DFT results

Y2AuS (space group Cmcm); PBEsol; mean atomic volume: 22 Å^3/atom
TlYS2 (space group R-3m), (0001) face; r2SCAN+rVV10; ionization energy: 4.5 eV
TaAu2 (space group P6/mmm), (10-10) face; r2SCAN; surface formation energy: 1.7 J/m²
RbCaBr3 (space group Pnma); HSE06; computed minimum direct energy gap: 5.57 eV
wurtzite AlN (space group P63mc); HSE06, on r2SCAN+rVV10's cells; HSE06 bandgap shift for an in-plane strain of +1%: -219.7 meV
GdY3V4O16 (space group C222); r2SCAN (remark: not an altermagnet); spin polarisation of the current along its most favourable direction: 0.00 %; maximal altermagnetic spin-splitting energy: 0.00 eV; mean altermagnetic band splitting: 0.000 eV
RbNaCdO2 (space group C2/c); r2SCAN; formation enthalpy: -1.3 eV per atom
SrHfP2 (space group R-3m); derived from the RPA on formation and cohesion (on r2SCAN's orbitals); negative of the RPA specific enthalpy of formation: 1.556 kJ/g
LiAl5S8 (space group F-43m); AFQMC on cohesion (with the RPA's size correction); AFQMC cohesive energy: 4.51 eV per atom; relative correlation contribution to the cohesive energy: 35.9 %
CoTaTe2 (space group P21/c), double counting: fixed, bands: r2scan, kelvin: 600; r2SCAN+DMFT at 600 K with a fixed double counting; spectral weight on magnetic ions normalised to the total at the poorer edge of the DMFT energy gap, assigned 0 if there is no gap or a broad band sets it: 0.00 %
Pd5PbAs (space group P4/mmm); r2SCAN; rigidity modulus: 35 GPa; Young's modulus: 96.8 GPa
ordered CdGe0.5Si0.5P2 (space group I-4); HSE06; computed Eg: 2.1 eV
KLiCdO2 (space group C2/m); r2SCAN; mean atomic volume: 15 Å^3/atom
CuZnP2O7 (space group C2); r2SCAN+U; magnetic moment: 0.0 μ_B/atom
wurtzite lithium bromide; derived from diffusion Monte Carlo on cohesion (with LDA's fixed nodes) and from the RPA on formation and cohesion (on r2SCAN's orbitals); cohesive-energy deficit in the random-phase approximation (RPA): 0.23 eV per atom
Bi2ZnO5 (space group Pbca); a photovoltaic cell's simulation (drift-diffusion, with HSE06's gap and AMSET on r2SCAN's bands); ηPV (638 nm laser illumination): 19.7 %; fill factor under 638 nm laser illumination: 66 %; Isc per watt of incident laser power at 638 nm: 341 mA/W; Voc (638 nm laser): 0.88 V
AuSiP (space group R3m); r2SCAN; theoretical density: 6.98 g/cm3; ΔE vs. competing phases: -115 meV per atom; E_coh: 4.06 eV per atom
copper(II) hexafluoroantimonate (space group P-1), (001) face; r2SCAN+rVV10; ionization energy: 9.4 eV
ordered CdSnAs1.5P0.5 (space group C2), (101) face; r2SCAN+rVV10; surface formation energy: 0.7 J/m²
Mn5C2 (space group C2/c); r2SCAN; rigidity modulus: 80 GPa; Young's modulus: 201 GPa
Nb3GaC2 (space group P63/mmc); r2SCAN; bulk modulus B: 219 GPa
B1 lead monoselenide; rev-vdW-DF2; theoretical density: 8.11 g/cm3; ΔE vs. competing phases: -310 meV per atom; vs observed: density = 8.3 g/cm³ (rock salt, 300 K)
CaCd2Sb2 (space group P-3m1); AFQMC on the volume (with the RPA's size correction and r2SCAN+rVV10's curve); B_AFQMC: 49.1 GPa; equilibrium volume V0 from auxiliary-field QMC: 28.15 Å^3/atom; vs observed: volume = 28.44 Å³/atom (diffraction)
Mn3Pt (space group P63/mmc), (10-11) surface; r2SCAN; E_vac − EF: 4.0 eV
ZnBeGe2N4 (space group I-4), (211) surface; r2SCAN (remark: may be polar); surface formation energy: 2.4 J/m²
manganous fluoride (space group Pbcn), (010) face; r2SCAN+U; surface formation energy: 0.6 J/m²
BaSi2O5 (space group C2/c); r2SCAN; theoretical density: 3.72 g/cm3; ΔE vs. competing phases: -3 meV per atom; E_coh: 6.37 eV per atom; vs observed: BaSi2O5 (Pnma): density = 3.73 g/cm³
antiperovskite Ca3SbN; diffusion Monte Carlo on cohesion (with LDA's fixed nodes); atomisation energy per atom calculated with diffusion QMC: 3.79 eV per atom
Y5Sn2Bi2 (space group Cmce); r2SCAN+rVV10; theoretical density: 7.00 g/cm3; ΔE vs. competing phases: 8 meV per atom; E_coh: 4.74 eV per atom; DOS at the Fermi level: 0.59 per eV per atom
calcium pernitride (space group I4/mmm); r2SCAN; site magnetic moment (max.): 0.26 Bohr magnetons; Js: 0.00 T; magnitude of the spin polarization at the Fermi level: 0.00 %; energetic preference for ferromagnetism over the lowest-lying alternative ordering: -45 meV per magnetic atom
CsNaZn3O4 (space group Cm); HSE06; computed Eg: 3.1 eV
Ba4P2O (space group I4/mmm); r2SCAN; magnetic moment: 0.0 μ_B/atom